Simulation summary

PBE predicts that NbZr₂O₆ (Immm) (biaxially strained by -1.6% in the (001) plane) has a lattice constant a of 3.539 angstrom, a lattice parameter b of 4.982 angstrom, a unit-cell parameter c of 10.97 angstrom, a crystal density of 6.377 g/cm³, an average nearest-neighbor distance of 2.169 angstrom and a min. O–1NN distance of 2.150 angstrom.
PBE gives Fe₂BSb (P2₁) a lattice constant a of 4.077 angstrom, a lattice parameter b of 5.023 angstrom, a unit-cell parameter c of 5.466 angstrom, a crystal density of 7.270 g/cm³, an average nearest-neighbor distance of 2.171 angstrom and a β angle of the conventional unit cell of 94.71 deg.
PBEsol predicts that CrWN2 (P-3m1) (remark: doubtful) has a lattice constant a of 2.772 angstrom, a unit-cell parameter c of 5.389 angstrom, a crystal density of 12.22 g/cm³, an average nearest-neighbor distance of 2.063 angstrom, a min. W–1NN distance of 2.154 angstrom and a longest W–neighbour distance in the first coordination sphere of 2.154 angstrom.
r2SCAN predicts that TiNbCo4 (R-3m) (remark: doubtful: the cells may be in different spin or electronic states, so their differences needn't come from the stated change) has a lattice constant a of 4.686 angstrom.
PBE gives TiSiC₂ (Cm) (under 1.5 GPa) a lattice constant a of 36.76 angstrom, a lattice parameter b of 3.200 angstrom, a unit-cell parameter c of 5.592 angstrom, a crystal density of 3.537 g/cm³, an average nearest-neighbor distance of 1.926 angstrom and a min. Ti–1NN distance of 1.977 angstrom.
Measurements on NbFeSb (F-43m) find a = 5.953 Å (polycrystal, X-ray diffraction). PBEsol gives niobium iron antimonide half-Heusler a lattice constant a of 5.889 angstrom, a crystal density of 8.799 g/cm³ and an average nearest-neighbor distance of 2.550 angstrom.
PBE gives Sr₂ZrRuO₆ (C2/m) (ε_[100] = +3%, uniaxial) a lattice constant a of 10.19 angstrom, a lattice parameter b of 5.678 angstrom, a unit-cell parameter c of 5.790 angstrom, a crystal density of 5.735 g/cm³, an average nearest-neighbor distance of 2.128 angstrom and a min. O–1NN distance of 2.001 angstrom.
PBEsol gives TaWC2 (R-3m) (+1.6% uniaxial strain along [1-100]) a lattice constant a of 3.145 angstrom, a unit-cell parameter c of 15.11 angstrom, a crystal density of 15.12 g/cm³, an average nearest-neighbor distance of 2.193 angstrom, a min. W–1NN distance of 2.187 angstrom and a longest W–neighbour distance in the first coordination sphere of 2.200 angstrom.
PBE+D3(BJ) predicts that TiMoS4 (P-6m2) has a lattice constant a of 3.217 angstrom, a unit-cell parameter c of 11.87 angstrom, a crystal density of 4.246 g/cm³ and an average nearest-neighbor distance of 2.408 angstrom.
PBEsol gives In₅BN₄P₂ (P3m1) (biaxially strained by +2% in the (0001) plane) a lattice constant a of 3.617 angstrom, a unit-cell parameter c of 17.85 angstrom, a crystal density of 5.774 g/cm³, an average nearest-neighbor distance of 2.086 angstrom, a min. N–1NN distance of 1.539 angstrom and a longest N–neighbour distance in the first coordination sphere of 2.209 angstrom.
PBE gives ordered Ta₀.₇₅Nb₀.₂₅C (Pmmm) (ε_[001] = +1.5%, uniaxial) a lattice constant a of 3.152 angstrom, a lattice parameter b of 4.458 angstrom, a unit-cell parameter c of 6.436 angstrom, a crystal density of 12.55 g/cm³, an average nearest-neighbor distance of 2.229 angstrom and a min. Ta–1NN distance of 2.229 angstrom.
Measurements on ZnO (P63mc) at ambient pressure find a = 3.25, c = 5.2 Å. Measurements on ZnO (hexagonal, P63mc) at ambient pressure find a density of 5606 kg/m³ (293 K). PBE gives zincite (zinc(II) oxide) (under 20 GPa) a lattice constant a of 3.160 angstrom, a unit-cell parameter c of 5.099 angstrom, a crystal density of 6.130 g/cm³, an average nearest-neighbor distance of 1.926 angstrom, a min. Zn–1NN distance of 1.926 angstrom and a longest Zn–neighbour distance in the first coordination sphere of 1.932 angstrom.